crystal  space group  case  method  remark  highest optical phonon frequency at Γ [cm^-1]  experimental value
ZnTe  P6422  under uniaxial strain of +1.5% in the [0001] direction  Stillinger-Weber (force field)  doubtful: it relaxed to a cell whose proportions differ from the given one's by over 8%; without LO-TO splitting  236  unstrained ZnTe (F-43m): highest zone-centre phonon = 176.8 cm⁻¹ (inelastic neutron scattering at room temperature)